Computed values

Q: What does GGA-PBEsol give for Hg2Zn2Se3Te [Cm, monoclinic] (biaxially strained by +2.4% in the (001) plane)?
A: The elastic strain energy is 6.282 meV/atom and the direction-averaged in-plane stress σip (positive for tension) is 1.555 GPa.

Q: What does r²SCAN give for Y3ZrTi2N6 [C2/m, monoclinic]?
A: The mean atomic volume is 12.2 Å³ per atom.

Experiment gives HfPd (Cmcm) a formation enthalpy of -134.8 kJ/mol (high-temperature mixing calorimetry at 1400 K).
Q: What does r²SCAN give for HfPd [Cmcm, orthorhombic]?
A: The ΔHf is -0.69 eV atom⁻¹.

Task: estimate the rVV10 result for La2Y2TeSe3At4 [Cm].
Answer: mean atomic volume 38.4 Å³ per atom

Task: estimate the HSE06 result for Ca3AlN3 [P4/mmm] (+2% uniaxial strain along [001], other dimensions held).
Answer: calculated Eg 0.00 eV

Task: estimate the AM05 result for MgZn3S2SeTe [Pm, monoclinic] (remark: doubtful: it includes the strain energy of another functional's geometry).
Answer: energy of mixing ΔE_mix (reference states: Zn4S2SeTe and Mg4S2SeTe, both in space group Pm) 41.13 meV/atom

As measured, BP (F-43m) has a band gap of 2.0 eV (298 K).
Q: What does GW (G0W0 from r²SCAN) give for wurtzite BP?
A: The calculated Eg is 1.82 eV.

Q: What does GGA-PBEsol give for TiNb2AlC3 [R3m, rhombohedral]?
A: The near-Fermi-level density of states (DOS, window half-width ≈ 0.2 eV) is 0.617 states/eV per atom.

Task: estimate the rev-vdW-DF2 result for BaLa2Ru [R3m].
Answer: near-Fermi-level density of states (DOS, window half-width ≈ 0.2 eV) 0.790 states/eV per atom and mean Fermi speed 2.539 10⁵ m/s

Q: What does HSE06 give for Cd4BeSe2Te3 [Imm2, orthorhombic]?
A: The calculated smallest valence-to-conduction band gap at the same k-point is 1.489 eV.

Q: What does r²SCAN+D4 give for CdHg3STe3 [Amm2, orthorhombic] (biaxially strained by -0.8% in the (001) plane)?
A: The mean atomic volume is 32.3 Å³ per atom.

Task: estimate the MGGAC result for InNbO4 [P2/c, monoclinic] (under 4 GPa).
Answer: calculated smallest valence-to-conduction band gap at the same k-point 4.237 eV

Task: estimate the r²SCAN+SOC result for Ta2WRu [Fm-3m, cubic].
Answer: calculated Eg 0.00 eV

Measurements on unstrained In (I4/mmm) find a resistivity of 8.33 μΩ cm (in the basal plane, 298 K) and an electron–phonon coupling constant of 0.8 (recommended thermodynamic lambda). Measurements on unstrained In (tetragonal, I4/mmm) find a resistivity of 8 μΩ cm (single crystal, along c, 298 K).
Task: estimate the r²SCAN result for In [I4/mmm, tetragonal] (+2% axial strain in the [001] direction).
Answer: ab-plane electron-phonon resistivity at 300 K 9.688 micro-ohm cm, phonon-limited resistivity along the c axis at 300 K 9.906 micro-ohm cm, total EPC strength λ 1.113 and electron mean free path at 300 K 7.968 nm

Task: estimate the SevenNet-0 (machine-learned potential) result for CaSnSeTe [Pmm2, orthorhombic].
Answer: G_Hill 11.90 GPa, VRH Young's modulus 31.32 GPa, Poisson's ratio νH in the Hill approximation 0.316, isotropic aggregate VP 3.019 km/s, aggregate shear-wave velocity VS 1.566 km/s and ΘD (elastic) 165.6 K

Q: What does r²SCAN give for TaMo3 [Fm-3m, cubic]?
A: The near-Fermi-level density of states (DOS, window half-width ≈ 0.2 eV) is 0.469 states/eV per atom and the mean Fermi speed is 7.221 10⁵ m/s.

Task: estimate the LDA (VWN) result for HfTi3Ga4Sb4 [I4mm].
Answer: near-Fermi-level density of states (DOS, window half-width ≈ 0.4 eV) 0.783 states/eV per atom

Q: What does PET-OMAD-S (machine-learned potential) give for RbSnH [Ama2] (on the lattice of KSnH)?
A: The softest optical mode frequency at q = 0 (negative if unstable) is 52.28 cm^-1.

Task: estimate the HSE06 result for ZrCo2P2 [P-3m1, trigonal] (+3% axial strain in the [11-20] direction).
Answer: calculated Eg 0.00 eV

Task: estimate the LDA result for Re5Ga [Cmmm, orthorhombic].
Answer: near-Fermi-level density of states (DOS, window half-width ≈ 0.2 eV) 0.958 states/eV per atom

In the lab, MgTiO3 (LiNbO3-type, R3c) shows a = 5.077, c = 13.716 Å (quenched from 21 GPa and 1600 °C, measured at ambient pressure, powder X-ray diffraction). In the lab, unstrained MgTiO3 (R-3) shows a density of 4 g/cm³.
Q: What does r²SCAN give for lithium niobate-type MgTiO3 (-0.5% axial strain in the [0001] direction)?
A: The a is 5.073 Å, the unit-cell parameter c is 13.66 Å, the D_calc is 3.932 g cm⁻³, the average nearest-neighbour interatomic distance is 1.895 Å, the distance from titanium to the closest atom in its first coordination shell is 1.859 Å and the maximum distance from Ti to its first-shell neighbors is 1.859 Å.

Task: estimate the GGA-PBEsol result for W3S8O [Cmmm, orthorhombic] (under 8 GPa).
Answer: mean atomic volume 23.9 Å³ per atom

Q: What does HSE06 give for La2CoSn [R3m]?
A: The near-Fermi-level density of states (DOS, window half-width ≈ 0.2 eV) is 0.849 states/eV per atom and the mean Fermi speed is 2.271 10⁵ m/s.

Task: estimate the GGA-PBEsol result for In2Ga2N3As [Pmm2, orthorhombic].
Answer: calculated Eg 0.00 eV

Experiment gives PbTe (rocksalt, Fm-3m) a smallest direct gap of 0.32 eV (300 K).
Q: What does vdW-DF3-opt2 give for PbTe [P63/mmc, hexagonal] (remark: doubtful: the gap is so narrow that the bands may be crossed or inverted)?
A: The calculated smallest valence-to-conduction band gap at the same k-point is 0.149 eV.

Task: estimate the TM result for Ti2V3Pd [R-3m, rhombohedral].
Answer: near-Fermi-level density of states (DOS, window half-width ≈ 0.2 eV) 0.880 states/eV per atom

Q: What does r²SCAN give for Fr2NbSeCl5 [I4mm, tetragonal]?
A: The calculated smallest valence-to-conduction band gap at the same k-point is 2.017 eV.

Task: estimate the r²SCAN result for Sr4CaTe5 [I4/mmm, tetragonal] (remark: doubtful).
Answer: me* 0.36 mₑ

Q: What does GGA-PBEsol give for Nb4VCrMn6 [I4/mmm, tetragonal]?
A: The ΔHf is -0.09 eV atom⁻¹.

Q: What does GGA-PBEsol give for Ga5P3As2 [Cm, monoclinic] (under 3 GPa)?
A: The mean atomic volume is 20.3 Å³ per atom.

Q: What does r²SCAN give for Be3ZnO4 [I-42m, tetragonal]?
A: The a is 4.029 Å, the unit-cell parameter c is 7.852 Å, the D_calc is 4.075 g cm⁻³ and the average nearest-neighbour interatomic distance is 1.696 Å.

Task: estimate the HSE06 result for C49 TiSi2 [Cmcm, orthorhombic] (+4.5% [001] uniaxial strain, lateral dimensions fixed).
Answer: softest optical mode frequency at q = 0 (negative if unstable) 185.8 cm^-1